Simulation summary

At the DFT (r2SCAN) level, CdPbSTe (Pmm2, No. 25) shows a mass per unit volume of 6.572 g/cm3, an average nearest-neighbour interatomic distance of 2.756 Å, a lattice parameter a of 4.418 Å, a b of 5.728 Å, a unit-cell edge length c of 4.786 Å and a ⟨d⟩ from the Pb site to its 4 NNs of 2.996 Å.

According to evGW0@r2SCAN, Ca2HfZrO6 (C2/m) has a calculated band gap of 5.22 eV.

At the hybrid DFT (HSE06) level, MgRh2Y2 (Immm, No. 71) (under 3 GPa pressure) shows a calculated band gap of 0.00 eV.

According to DFT (PBEsol), Al2CS (I-42d, No. 122) has an enthalpy of formation of -0.58 eV/atom.

At the hybrid DFT (HSE06) level, AgInSn (R-3m, No. 166) shows a calculated band gap of 0.00 eV.

According to DFT (PBEsol), Ge2La2NbZr (Immm, No. 71) (remark: without LO-TO splitting) has a highest phonon wavenumber at q = 0 (without LO–TO splitting) of 224 cm^-1.

At the WC level, AlInN4Sc2 (P2/m, No. 10) (+2.4% axial strain in the [100] direction) shows a calculated band gap of 1.31 eV.

At the DFT (r2SCAN) level, H4S2SeTeY4 (C2/m, No. 12) shows a mass per unit volume of 5.227 g/cm3, an average nearest-neighbour interatomic distance of 2.444 Å, a lattice parameter a of 17.01 Å, a b of 3.839 Å, a unit-cell edge length c of 6.663 Å and a conventional-cell β of 113.0 degrees.

According to revPBE0, post-perovskite MgGeO3 (Cmcm) has a calculated band gap of 5.44 eV. Experiment gives MgGeO3 (Pbca) an optical gap of 5.68 eV (polycrystal, 295 K, diffuse reflectance).

According to mTASK, Al3As2Sb (I-4m2) (remark: doubtful) has an effective mass of electrons of 0.34 m_0.

According to r2SCAN+D3(BJ), Ag2In2Te3Se (C2) has an atomic volume of 31.9 Å³/atom.

At the hybrid DFT (HSE06) level, AlGaLu2N4 (C2/m, No. 12) (using the Sc2AlGaN4 cell parameters) shows a calculated band gap of 1.86 eV.

At the DFT (r2SCAN) level, ordered Si0.5Sn0.5 (Cm, No. 8) shows a mass per unit volume of 4.533 g/cm3, an average nearest-neighbour interatomic distance of 2.493 Å, a lattice parameter a of 14.04 Å, a b of 4.210 Å, a unit-cell edge length c of 6.021 Å and a conventional-cell β of 115.0 degrees.

At the DFT (PBEsol) level, Zr3TaC2N2 (R-3m) shows an elastic tensor component C33 of 483.3 GPa, an elastic tensor component C44 of 213.7 GPa, a ν_VRH of 0.226, an isotropic aggregate V_P of 7.683 km/s, a polycrystalline shear wave velocity of 4.572 km/s and a Debye temperature derived from elastic moduli of 662.3 K.

According to DFT (r2SCAN), AlCo2NiPtSi (I212121, No. 24) has an atomic volume of 13.3 Å³/atom.

According to PET-OMat-S (machine-learned potential), Au3Ti (P4/mmm, No. 123) has an atomic volume of 17.6 Å³/atom.

At the DFT (PBEsol) level, Ba3SSe2 (P-3m1, No. 164) (remark: without LO-TO splitting) shows a highest phonon wavenumber at q = 0 (without LO–TO splitting) of 204 cm^-1.

At the TM level, In2La5N2Sc (I4/mmm, No. 139) shows a density of states within about 0.4 eV of the Fermi energy of 0.557 states/eV per atom.

At the DFT-LDA level, AlCo2Ni (P4/mmm, No. 123) (remark: without LO-TO splitting) shows a highest phonon wavenumber at q = 0 (without LO–TO splitting) of 367 cm^-1.

According to DFT (PBEsol), As4Cs2Mg3Si (C222, No. 21) has an effective mass of electrons of 0.22 m_0.

According to vdW-DF3-opt1, Cd2Pb2STe3 (P3m1, No. 156) (remark: doubtful) has an effective mass of electrons of 0.48 m_0.

At the DFT (PBEsol) level, As2BiGa4P (I-4, No. 82) (+1.6% biaxial strain in (110), no Poisson relaxation) shows an elastic strain energy of 5.632 meV/atom and a mean biaxial stress (tension positive) of 2.286 GPa.

According to hybrid DFT (HSE06), Mo2NbSi6 (C222, No. 21) (+1% biaxial strain parallel to (001)) has a calculated band gap of 0.00 eV.

According to DFT (PBEsol), AsF5Rb2 (I4mm, No. 107) has an atomic volume of 19.3 Å³/atom.

According to vdW-DF2, Au3Ti2 (P4/nmm, No. 129) has a density of states within about 0.2 eV of the Fermi energy of 0.645 states/eV per atom, an electron spin polarization in an energy window around E_F of 18.46 % and a largest local magnetic moment (spin contribution) of 0.652 μ_B.

According to SevenNet-l3i5 (machine-learned potential), F4PTl (C2, No. 5) (remark: without LO-TO splitting) has a highest phonon wavenumber at q = 0 (without LO–TO splitting) of 761 cm^-1.

According to MS1, KTlH2I4 (I422) has an atomic volume of 35.9 Å³/atom.

At the DFT (r2SCAN) level, distrontium copper trioxide (Sr2CuO3) (Immm, No. 71) (+1% axial strain in the [001] direction) shows a longest center-to-vertex distance in the Cu coordination polyhedron of 1.958 Å and a mean lateral strain ε_lat of -0.283 %.

According to WC, TiW4 (R-3m, No. 166) has a calculated band gap of 0.00 eV.

At the optPBE-vdW level, Ca2PtAuP2 (P-6m2) shows an enthalpy of formation of -1.03 eV/atom.

At the DFT (r2SCAN) level, RbSeTl (F-43m, No. 216) shows an effective mass of electrons of 0.61 m_0.

According to DFT-LDA, YBiO2Se (Cmcm) has a harmonic average of the effective mass of holes over crystal directions of 0.584 m_0 and a highest Gamma-point phonon wavenumber of the calculated cell of 571.5 cm^-1.